First-principles data

1. orthorhombic Ag1 Cu3 Hf2 In4 Mg4 Zr2 (space group Cmm2, orthorhombic): DFT (PBEsol) (remark: doubtful) electronic DOS in a window of about ±0.4 eV centered on the Fermi energy 0.477 states/eV per atom
2. orthorhombic HfZrNi2Au intermetallic (space group Cmmm, orthorhombic): r2SCAN meta-GGA electronic DOS in a window of about ±0.4 eV centered on the Fermi energy 0.614 states/eV per atom, mixing energy relative to Hf2Ni2Au and Zr2Ni2Au in the P4/mbm structure 1.984 meV atom⁻¹
3. Ta3Ag2 (space group Fmmm): SevenNet-l3i5 (machine-learned potential) average volume per atom 18.2 Å3/atom
4. BaPt2Zn4 (space group P42/mnm): r2SCAN meta-GGA a-axis lattice constant 7.940 angstrom, cell parameter along the c axis 4.103 angstrom
5. orthorhombic NiAu6Cu5 intermetallic (space group Immm, orthorhombic), (001) face, d_slab = 11.9 Å: DFT-LDA work function φ 5.24 eV
6. tetragonal strontium ruthenium rhodium phosphide SrRuRhP2(100) (space group I-4m2, tetragonal), d_slab = 5.9 Å: r2SCAN meta-GGA mean NN distance 2.472 angstrom, film thickness (nucleus to nucleus) 4.130 angstrom, minimum atomic pair distance r_min 2.244 angstrom
7. monoclinic aluminum vanadium oxide Al2V2O7(001) (space group C2/c, monoclinic), d_slab = 4.8 Å: LDA+U (remark: doubtful: it includes the strain energy of another functional's geometry) E_surf 1.62 J/m^2
8. orthorhombic Ti2TaRuAl4 intermetallic (space group Pmm2, orthorhombic), neutral vacant Al site (Va_{Al}) (site 2 of 4), 32 atoms per supercell: HSE03 electronic DOS in a window of about ±0.4 eV centered on the Fermi energy 0.608 states/eV per atom
9. Pb4CdS5 (space group Immm): MACE-MPA-0 (machine-learned potential) average volume per atom 25.9 Å3/atom
10. tetragonal Sr3Mg2Cd2La intermetallic (space group I4mm, tetragonal): OFR2 (remark: doubtful: it includes the strain energy of another functional's geometry) mixing energy relative to Sr3Mg4La and Sr3Cd4La in the P4/mmm structure 11.44 meV atom⁻¹
11. trigonal magnesium manganese iodide Mg2MnI6 (space group P-31m, trigonal): r2SCAN+rVV10 E_f -1.36 eV per atom
12. trigonal Br2 Cl3 Cs2 F1 (space group P3m1, trigonal): DFT (PBEsol) mixing energy relative to CsBrF2 and CsBrCl2 in the P63/mmc structure 12.35 meV atom⁻¹
13. orthorhombic Ge1 Se1 Te1 (space group I212121, orthorhombic): GW (G₀W₀@r2SCAN) strong-absorption onset (α = 10 μm⁻¹) 2.288 eV, R at 589 nm 36.35 %, RI at 589 nm 4.034, extinction coefficient at 589 nm 0.098, RI at 193 nm 1.969, extinction coefficient at 193 nm 2.114
14. InGa4As4Sb (space group Cm): r2SCAN meta-GGA E_f -0.38 eV per atom
15. orthorhombic silver antimony sulfide (space group Pnma, orthorhombic): DFT (PBEsol) computed Eg^dir 1.248 eV; vs lab value: AgSbS2 (miargyrite, monoclinic, Cc): band gap = 1.72 eV (powder, diffuse reflectance spectroscopy)
16. rhombohedral C1 Si7 Sn2 (space group R3m, rhombohedral), N substitutional on C (N_{C}), 1 out of 4: N12 electronic DOS in a window of about ±0.4 eV centered on the Fermi energy 0.136 states/eV per atom
17. triclinic ordered PtSe1.8Te0.2 (space group P1, triclinic): r2SCAN+rVV10 electronic DOS in a window of about ±0.4 eV centered on the Fermi energy 0.253 states/eV per atom
18. triclinic Cu3 K2 O12 Se4 (space group P-1, triclinic): HISS computed energy of the lowest unoccupied state relative to the highest occupied state 4.230 eV, highest spin moment of any atom 0.816 μB
19. tetragonal Ti3Rh2Pd intermetallic (space group P4/mmm, tetragonal): DFT (PBEsol) (remark: without LO-TO splitting) highest-frequency Γ mode without LO–TO splitting 278 1/cm
20. Au3In2Sn, (010) film, about 8 Å thick (on the ordered crystal's own axes), with Sb for the outermost In: DFT (PBEsol) computed energy gap 0.00 eV
21. Ta5VSn2 (space group P-4m2), Hf substituting for V, 1 in 4: TM (remark: doubtful: it includes the strain energy of another functional's geometry) substitution energy E_sub -0.15 eV
22. tetragonal As1 Ga1 In2 Sb2 (space group I-4m2, tetragonal): DFT (PBEsol) G_Hill 24.88 GPa, Young's modulus (Voigt–Reuss–Hill average) 63.87 GPa, elastic constant C11 86.25 GPa, elastic constant C12 23.37 GPa, elastic constant C13 37.84 GPa, elastic constant C33 72.46 GPa
23. SrN (space group C2/m): r2SCAN+rVV10 electronic DOS in a window of about ±0.2 eV centered on the Fermi energy 0.493 states/eV per atom
24. monoclinic iron cobalt nickel boride FeCo2NiB4 (space group Pm, monoclinic), Cr substitutional on Fe (Cr_{Fe}), 1 out of 4: HSE06 hybrid DFT electronic DOS in a window of about ±0.4 eV centered on the Fermi energy 0.141 states/eV per atom
25. orthorhombic calcium lanthanum silicide CaLaSi2 (space group Cmcm, orthorhombic): DFT (PBEsol) ΘD (elastic) 369.1 K
26. tetragonal cobalt titanium silicide CoTi2Si2 (space group P4/mbm, tetragonal): MVS electronic DOS in a window of about ±0.2 eV centered on the Fermi energy 0.452 states/eV per atom
27. trigonal PdAgSn2 intermetallic (space group P-3m1, trigonal): mBEEF electronic DOS in a window of about ±0.2 eV centered on the Fermi energy 0.341 states/eV per atom, average Fermi velocity 10.08 10⁵ m/s
28. Ta2NbIn2Se6 (space group R32), (10-11) surface, 10.1 Å film: r2SCAN-L (remark: doubtful: it includes the strain energy of another functional's geometry) E_surf 0.80 J/m^2
29. rhombohedral C3 Hf4 N4 Ti3 (space group R3m, rhombohedral): PET-OMat-S (machine-learned potential) incompressibility 244 GPa
30. tetragonal manganese telluride (space group I-4m2, tetragonal), Se substitutional on Te (Se_{Te}), 1 out of 16: vdW-DF-C09 (remark: doubtful: it includes the strain energy of another functional's geometry) substitution energy E_sub -0.80 eV
31. tetragonal thallium nickel platinum bromide Tl4NiPtBr8 (space group I4/mmm, tetragonal): SevenNet-l3i5 (machine-learned potential) G_Hill 5.80 GPa, Young's modulus (Voigt–Reuss–Hill average) 15.07 GPa, maximum zone-centre phonon frequency ω_max of the modelled cell 237.2 1/cm, mixing energy relative to Tl2PtBr4 and Tl2NiBr4 in the P4/mmm structure 0.112 meV atom⁻¹, Hill-averaged Poisson ratio 0.298, isotropic aggregate VP 1.910 km s⁻¹
32. tetragonal Co4Pt5Ni4 intermetallic (space group I4/m, tetragonal): r2SCAN meta-GGA (remark: doubtful: it includes the strain energy of another functional's geometry) E_f -0.09 eV per atom